Simulation summary

- Ni3Au2Zn3 (P-4m2), +1.5% uniaxial strain along [001]: revTPSS theoretical bandgap energy 0.00 eV
- Sc3Al (Pm-3m), on the lattice of Sc3Sn: DFT-r2SCAN bulk modulus B0 53 GPa
- Hg4ZnSe2Te3 (R3m): Stillinger-Weber (force field) c44 15.76 GPa, Poisson's ratio from the Hill-averaged bulk and shear moduli 0.345, aggregate compressional wave velocity VP 3.003 km s⁻¹, transverse elastic wave velocity in the polycrystal 1.460 km s⁻¹, θD from elastic constants 157.0 K
- IrGe (Pnma): DFT (LDA) DOS within ~0.2 eV of EF 0.544 states/eV per atom
- AlCu11 (C2/m): PET-OMat-S (machine-learned potential) shear modulus (VRH average) 48.16 GPa, Hill-averaged Young's modulus 129.5 GPa, Poisson's ratio from the Hill-averaged bulk and shear moduli 0.345, aggregate compressional wave velocity VP 4.925 km s⁻¹, transverse elastic wave velocity in the polycrystal 2.398 km s⁻¹, θD from elastic constants 350.4 K
- BaSr3O3 (Imm2): vdW-DF3-opt2 (remark: doubtful: it includes the strain energy of another functional's geometry) ΔE vs. R3m order -0.892 meV per atom
- Ga4Al4Sb5As3 (P3m1), -0.75% biaxial strain in the (11-20) plane: DFT-r2SCAN atomic volume 26.5 Å3/atom
- ZnBAsO5 (P3_121): MACE-MPA-0 (machine-learned potential) atomic volume 10.7 Å3/atom
- MgPd4Ag4 (I4/mmm), +1.5% biaxial strain in the (110) plane: DFT-r2SCAN DOS within ~0.2 eV of EF 0.312 states/eV per atom, total energy per atom referenced to zero strain 2.301 meV per atom, direction-averaged in-plane stress σip (positive for tension) 1.422 GPa
- AgC4N3 (Ima2), at 6 GPa: r²SCAN+D3(BJ) (remark: doubtful) hole conductivity effective mass (directional harmonic mean) 1.726 m0
- Pb4Sn2Se5Te (P3m1), at 2 GPa: DFT-HSE06 theoretical smallest direct gap 0.354 eV
- HfAlNbN3 (P-3m1), P-3m1 order with 33% unlike pairs: DFT-HSE06 theoretical bandgap energy 0.00 eV
- Hf2SnSSe5 (P3m1), +1% biaxial strain in the (0001) plane: r²SCAN+D3(BJ) hole conductivity effective mass (directional harmonic mean) 0.323 m0, total energy per atom referenced to zero strain 2.213 meV per atom, direction-averaged in-plane stress σip (positive for tension) 1.471 GPa
- In3Ga4Sb4As3 (R3m): SevenNet-l3i5 (machine-learned potential) wavenumber of the lowest-lying optical phonon at the Brillouin zone centre (negative if imaginary) 19.87 cm^-1
- Ge7C (P-43m): DFT-PBEsol theoretical bandgap energy 0.00 eV
- Li2RaSiSe4 (I-42m): DFT-PBEsol wavenumber of the lowest-lying optical phonon at the Brillouin zone centre (negative if imaginary) 54.02 cm^-1, mean high-frequency relative permittivity 5.473, n_avg (long-wavelength limit, mean over directions) 2.339
- Y2Ru6Al3B (P-6m2): DFT-r2SCAN ΔEf -0.35 eV per atom
- Ag6CdGa (P4/mmm): OFR2 ΔEf -0.02 eV per atom
- NaGaCl3Br (Cm), Cm order with 44% unlike pairs: DFT-r2SCAN atomic volume 29.9 Å3/atom
- Sn2Ge5Si (Pmm2): DFT-r2SCAN theoretical bandgap energy 0.00 eV
- Co4Ga3Al (R-3m): DFT-r2SCAN DOS within ~0.2 eV of EF 0.570 states/eV per atom
- BaAuAlH6 (F-43m): PET-MAD-S 1.6 (machine-learned potential) atomic volume 12.8 Å3/atom
- Nb5Se4 (I4/m), +1% biaxial strain in the (110) plane: DFT-r2SCAN unit-cell parameter c 3.483 Å, calculated density 7.511 g/cm^3, average nearest-neighbour interatomic distance 2.644 Å, shortest bond length from Se to its first coordination sphere 2.621 Å, largest Se–ligand distance in the first coordination shell 2.875 Å, strain perpendicular to the (110) plane -0.808 %; vs experimental value: unstrained Nb5Se4 (I4/m): c = 3.452 Å (298 K, powder X-ray diffraction)
- W3Co2Al3 (P-62m): DFT-HSE06 (remark: without LO-TO splitting) top zone-centre optical mode 357 cm^-1
- PbMg2O3 (Immm): AM05 me* 0.29 m0
- NbRu2Ni (P4/mmm): rSCAN DOS within ~0.2 eV of EF 0.792 states/eV per atom, Fermi-surface average of vF 4.472 10⁵ m/s
- Cr4InGa (P4/nmm): r²SCAN+rVV10 (remark: doubtful) spin polarisation of the electronic states near the Fermi level -2.14 %, maximum spin magnetic moment on a single atom 3.056 μ_B
- Zr4FeNiBi2 (Pm): DFT-r2SCAN avg. 1NN shell distance (Bi site) 2.937 Å
- InSiGe2C3N (Pm), on the lattice of GaSiGe2C3N: HSE06+BSE RI at 589 nm (incl. excitons) 2.725
- Rb2MoWCl12 (R-3m), +1.5% biaxial strain in the (0001) plane: PET-OMat-S (machine-learned potential) atomic volume 31.6 Å3/atom
- Hf3V3GeSi2 (P-62m): DFT-r2SCAN c13 102.7 GPa, c33 231.1 GPa, c44 130.3 GPa, maximum spin magnetic moment on a single atom 1.532 μ_B, Poisson's ratio from the Hill-averaged bulk and shear moduli 0.216, aggregate compressional wave velocity VP 5.558 km s⁻¹
- Co3SiTe4 (I-42m): PET-OMat-S (machine-learned potential) shear modulus (VRH average) 17.42 GPa, Hill-averaged Young's modulus 41.38 GPa, c11 36.71 GPa, c12 13.53 GPa, c13 14.21 GPa, c33 41.85 GPa